Computed values

Crystal; Space group; System; measured; Method; Result
As2Se3; P-3m1; -; -; rev-vdW-DF2; wavenumber of the lowest-lying optical phonon at the Brillouin zone centre (negative if imaginary) 64.76 1/cm
Ga2Al2N3Sb; Cm; -; -; PBEsol; wavenumber of the lowest-lying optical phonon at the Brillouin zone centre (negative if imaginary) 69.73 1/cm
BaZnO2 (barium zincate); No. 63; 15 GPa; -; PBEsol; "wavenumber of the lowest-lying optical phonon at the Brillouin zone centre (negative if imaginary) 109.1 1/cm; average κL at 300 K 8.258 W/(m K); isotropic average of the lattice thermal conductivity tensor at 300 K in the absence of isotopic disorder 8.354 W/(m K)"
Fe2P2O7 (ferrous pyrophosphate); No. 12; -; -; PBEsol; wavenumber of the lowest-lying optical phonon at the Brillouin zone centre (negative if imaginary) 55.05 1/cm
ordered In0.5Ga0.5As; No. 8; same cell size and shape as InGaSb2; -; MACE-MPA-0 (machine-learned potential); wavenumber of the lowest-lying optical phonon at the Brillouin zone centre (negative if imaginary) 57.70 1/cm
MoTiTa2Si4; No. 25; -; -; PET-OMAD-S (machine-learned potential); wavenumber of the lowest-lying optical phonon at the Brillouin zone centre (negative if imaginary) 96.37 1/cm
LiZn2AlSe4; I-42m; -; -; vdW-DF2; wavenumber of the lowest-lying optical phonon at the Brillouin zone centre (negative if imaginary) 74.42 1/cm
Al2GaP3; No. 44; 4 GPa; -; r2SCAN; "wavenumber of the lowest-lying optical phonon at the Brillouin zone centre (negative if imaginary) 119.4 1/cm; average κL at 300 K 50.52 W/(m K); isotropic average of the lattice thermal conductivity tensor at 300 K in the absence of isotopic disorder 51.84 W/(m K)"
ZrO2; Pca21; -1% biaxial strain in the (010) plane; unstrained ZrO2 (phase not stated): electronic permittivity = 4.8 (from refractive index squared), refractive index = 2.2 (mean index); PBEsol; "wavenumber of the lowest-lying optical phonon at the Brillouin zone centre (negative if imaginary) 126.8 1/cm; average electronic part of the relative permittivity 5.534; polarization-averaged long-wavelength refractive index 2.352"
Ta2W2Al; I4/mmm; on the lattice of Ta2W2Cu; -; PBEsol; wavenumber of the lowest-lying optical phonon at the Brillouin zone centre (negative if imaginary) 99.90 1/cm
Al2GaN3; No. 9; -; Al2GaN3 (alloy, P63mc): refractive index = 2.211 (film, along c, prism coupling at 632.8 nm); r2SCAN; "wavenumber of the lowest-lying optical phonon at the Brillouin zone centre (negative if imaginary) 175.5 1/cm; average electronic part of the relative permittivity 4.610; polarization-averaged long-wavelength refractive index 2.147"
GaAuTiSc; No. 99; -; -; MACE-MPA-0 (machine-learned potential); wavenumber of the lowest-lying optical phonon at the Brillouin zone centre (negative if imaginary) 77.57 1/cm